Calculated properties

According to CHGNet 0.3.0 (machine-learned potential), KFeO3 (Pm-3m, no. 221) has a volume per atom of 12 Å^3/atom. According to MACE-MPA-0 (machine-learned potential), Ta4MnP (P4/mcc, no. 124) has a volume per atom of 16 Å^3/atom. At the LDA level, HfTiPd2Ni2Al2 (P-4m2) (1 + 1 superlattice) shows a volume per atom of 14 Å^3/atom. At the PET-OMAD-S (machine-learned potential) level, YCd3 (Fm-3m, no. 225) shows a volume per atom of 22 Å^3/atom. Experiment gives it a volume of 25.45 Å³/atom (diffraction). At the MACE-MPA-0 (machine-learned potential) level, Zr3Sn (P63/mmc) shows a volume per atom of 22 Å^3/atom. As measured, Zr3Sn (Pm-3n) has a volume of 22.31 Å³/atom (diffraction). At the PET-MAD-S 1.6 (machine-learned potential) level, Hf4GaSn (Pbcm, no. 57) (periodic 2/2 multilayer) shows a volume per atom of 21 Å^3/atom. At the PET-MAD-S 1.6 (machine-learned potential) level, RhAuCd2In2 (P4mm, no. 99) (periodic 1/1 multilayer) shows a volume per atom of 22 Å^3/atom. At the PBEsol level, Z phase (NbCrN) shows a volume per atom of 11 Å^3/atom. Measurements on it find a volume of 11.36 Å³/atom (diffraction).